DFT results

- Ta3W13 (Amm2): DFT (r2SCAN) volume 16 Å^3/atom
- La6Cu6O17 (C2/m): r2SCAN+rVV10 volume 14 Å^3/atom
- YSeF (P63/mmc): DFT (r2SCAN) volume 21 Å^3/atom; vs lab value: YSeF (Pnma): volume 21.28 Å³/atom (diffraction)
- AgScSeS (R3m): r2SCAN+rVV10 volume 22 Å^3/atom
- CsCl-type CuBe: DFT (r2SCAN) volume 10 Å^3/atom; vs lab value: volume 9.82 Å³/atom (diffraction)
- Hf2Ni3Al5 (Cmc21): DFT (r2SCAN) volume 15 Å^3/atom
- Cl2 Co2 O4 Sr3 (I4/mmm): DFT (r2SCAN) volume 16 Å^3/atom
- La18 Mn8 Sb36 Si1 (C2): DFT (r2SCAN) volume 30 Å^3/atom
- Ca1 Cu2 Mg2 (Cmmm): DFT (r2SCAN) volume 20 Å^3/atom
- ScGa15Mo8O48 (Fmm2): r2SCANh volume 10 Å^3/atom
- Ba1 Ca1 Ga4 O8 (Imm2): hybrid DFT (HSE06) volume 14 Å^3/atom; vs lab value: volume 14.01 Å³/atom (293 K, diffraction)
- Al2 Nb1 Ti3 (P-3m1): DFT (r2SCAN) volume 17 Å^3/atom
- Be1 Cd1 Ge2 P4 (I-42m): DFT (r2SCAN) volume 20 Å^3/atom
- TaNi6Al (P63/mmc): DFT (r2SCAN) volume 11 Å^3/atom
- Cu3 Ge1 Pt4 (I4/mmm): DFT (r2SCAN) volume 14 Å^3/atom
- Cd1 Na2 Te2 (Ibam): r2SCAN+rVV10 volume 31 Å^3/atom